{"formula": "RbAsF₆", "sg": "No. 166", "xc": "r2SCAN+rVV10", "mass density [g/cm³]": 3.87, "E_hull (compound itself excluded from the hull) [meV/atom]": 5, "cohesive energy per atom [eV/atom]": 3.84}
{"formula": "K₂LiRhBr₆", "sg": "No. 164", "xc": "r2SCAN+rVV10", "volume per atom [Å3/atom]": 28}
{"formula": "WCo₅P₃", "sg": "No. 38", "xc": "DFT-r2SCAN", "ΔEf [eV/atom]": -0.3}
{"formula": "InCr₅S₈", "sg": "No. 8", "xc": "DFT-r2SCAN", "maximum local magnetic moment [μB]": 2.72, "μ0M [T]": 0.00, "energy of the lowest non-ferromagnetic order relative to the ferromagnetic state [meV per magnetic atom]": -15}
{"formula": "Na₂MgSn", "sg": "No. 194", "xc": "DFT-PBE", "volume per atom [Å3/atom]": 28, "observed": "volume 27.85 Å³/atom (293 K, diffraction)"}
{"formula": "anticotunnite Rb₂S", "xc": "r2SCAN+rVV10", "G-modulus [GPa]": 8, "modulus of elasticity [GPa]": 21}
{"formula": "IrTe₆Br₃", "sg": "No. 167", "xc": "DFT-PBE", "ΔEf [eV/atom]": -0.3}
{"formula": "YCoB2", "sg": "Pnma", "case": "no spin", "xc": "DFT-r2SCAN", "bulk modulus [GPa]": 170}